Computed values

Measurements on Ba (Im-3m) find a bulk modulus of 10.3 GPa (bcc). Ba (space group Im-3m) was studied in optB88-vdW, where its compression modulus equals 10 GPa.
tetragonal TbPO<sub>4</sub> was studied in LAK, Reuss's bound, as under hydrostatic pressure, where its compression modulus equals 149 GPa.
In experiments on Sb2Te3 (R-3m), the bulk modulus is 44.8 GPa (single crystal). Within BEEF-vdW, rhombohedral Sb2Te3 (space group R-3m) is found to have a compression modulus of 11 GPa.
In the lab, Mn2SiO4 (Pnma) shows a bulk modulus of 128.8 GPa (ultrasonic resonance). Within r2SCAN meta-GGA, tephroite (Mn<sub>2</sub>SiO<sub>4</sub>) is found to have a compression modulus of 129 GPa.
As measured, NaClO3 (P213) has a bulk modulus of 26 GPa (single crystal, 298 K, from single-crystal elastic constants). Within BLYP, cubic NaClO<sub>3</sub> is found to have a compression modulus of 22 GPa.
As measured, CuInSe2 (I-42d) has a bulk modulus of 53.6 GPa (chalcopyrite). alpha-CuInSe<sub>2</sub> was studied in revPBE+D3, where its compression modulus equals 62 GPa.
As measured, CaGeO3 (Pnma) has a bulk modulus of 198 GPa (orthorhombic GdFeO3-type perovskite, ceramic, ultrasonic measurement). Within DFT (PBEsol), CaGeO<sub>3</sub> perovskite (space group Pnma) is found to have a compression modulus of 184 GPa.
Experimentally, CoPdO2 (R-3m) has a bulk modulus of 224 GPa (delafossite, 3rd-order Birch-Murnaghan fit, high-pressure XRD). Within PBE+U, Reuss's bound, as under hydrostatic pressure, delafossite CoPdO<sub>2</sub> (space group R-3m) is found to have a compression modulus of 195 GPa.
As measured, CaFeSi2O6 (C2/c) has a bulk modulus of 117 GPa (hedenbergite, single crystal, 298 K, X-ray diffraction). hedenbergite (CaFeSi<sub>2</sub>O<sub>6</sub>) was studied in r2SCAN+D3, Reuss's bound, as under hydrostatic pressure, where its compression modulus equals 119 GPa.
eta-Ti<sub>4</sub>Ni<sub>2</sub>O was studied in AM05, where its compression modulus equals 189 GPa.
tungsten boride (W<sub>5</sub>B<sub>21</sub>) (space group P6<sub>3</sub>/m) was studied in revPBE, where its compression modulus equals 276 GPa.
Within BLYP, Reuss's bound, as under hydrostatic pressure, barium manganese fluoride (BaMnF<sub>4</sub>) (space group Cmc2<sub>1</sub>) is found to have a compression modulus of 49 GPa.